Computed values

## CsBiSSe (R3m), -1.6% biaxial strain in the (0001) plane
hybrid DFT (HSE06) results
lattice constant a: 4.190 Å
lattice constant c: 24.94 Å
density: 5.950 g/cm³
mean distance to the nearest neighbour: 3.029 Å
shortest distance from Cs to its first shell of neighbours: 3.455 Å
longest distance from Cs to its first shell of neighbours: 3.590 Å

## CuAcF6 (R-3m)
hybrid DFT (HSE06) results
remark: not the ground state
lattice constant a: 7.161 Å
lattice constant c: 6.885 Å
density: 6.591 g/cm³
mean distance to the nearest neighbour: 1.978 Å

## B2PAs (P3m1)
DFT (PBEsol) results
lattice constant a: 3.272 Å
lattice constant c: 5.425 Å
density: 4.210 g/cm³
mean distance to the nearest neighbour: 1.987 Å
shortest distance from B to its first shell of neighbours: 1.965 Å
longest distance from B to its first shell of neighbours: 2.089 Å

## Ga3AlN3P (Pm)
DFT (r2SCAN) results
lattice constant a: 5.429 Å
lattice constant b: 3.322 Å
lattice constant c: 5.808 Å
density: 4.900 g/cm³
mean distance to the nearest neighbour: 1.995 Å
β of the conventional cell: 90.38 °

## Nb3GeO6 (P6_322), (0001) plane strained biaxially by -0.8%
DFT (r2SCAN) results
lattice constant a: 5.045 Å
lattice constant c: 11.80 Å
density: 5.711 g/cm³
mean distance to the nearest neighbour: 2.114 Å
shortest distance from O to its first shell of neighbours: 2.085 Å
longest distance from O to its first shell of neighbours: 2.512 Å

## RuNbLiSi (F-43m)
DFT (PBEsol) results
lattice constant a: 5.985 Å
density: 7.096 g/cm³
mean distance to the nearest neighbour: 2.591 Å

## SnMo2Se6 (Cm)
r2SCAN+D3(BJ) results
lattice constant a: 12.95 Å
lattice constant b: 3.422 Å
lattice constant c: 10.33 Å
density: 6.466 g/cm³
mean distance to the nearest neighbour: 2.561 Å
β of the conventional cell: 118.3 °

## Sc4CdCu2Zn (R-3m), +1.5% biaxial strain in the (0001) plane
DFT (r2SCAN) results
lattice constant a: 4.789 Å
lattice constant c: 22.95 Å
density: 5.296 g/cm³
mean distance to the nearest neighbour: 2.817 Å
shortest distance from Cd to its first shell of neighbours: 2.955 Å
longest distance from Cd to its first shell of neighbours: 3.339 Å

## ordered CaAuAs0.5Sb0.5 (P3m1), (0001) plane strained biaxially by +1%
DFT (r2SCAN) results
lattice constant a: 4.581 Å
lattice constant c: 8.013 Å
density: 7.648 g/cm³
mean distance to the nearest neighbour: 2.843 Å
shortest distance from Sb to its first shell of neighbours: 2.664 Å
longest distance from Sb to its first shell of neighbours: 2.664 Å

## GdCo2Ge2 (I4/mmm)
DFT (PBEsol) results
lattice constant a: 3.909 Å
lattice constant c: 10.08 Å
density: 9.060 g/cm³
mean distance to the nearest neighbour: 2.457 Å
observed: a = 3.99, c = 10.1 Å (ThCr2Si2-type tetragonal, 300 K, powder x-ray diffraction)

## Nb4Ta5 (I4/mmm), [001] axis strained uniaxially by +1.5%
DFT (r2SCAN) results
lattice constant a: 9.862 Å
lattice constant c: 3.354 Å
density: 12.99 g/cm³
mean distance to the nearest neighbour: 2.854 Å
shortest distance from Nb to its first shell of neighbours: 2.837 Å
longest distance from Nb to its first shell of neighbours: 2.881 Å

## C4H6N4O3Se2 (P-1), under an applied pressure of 3 GPa
HSE06+D3 results
lattice constant a: 5.223 Å
lattice constant b: 8.581 Å
lattice constant c: 9.046 Å
density: 2.772 g/cm³
mean distance to the nearest neighbour: 1.256 Å
shortest distance from O to its first shell of neighbours: 1.236 Å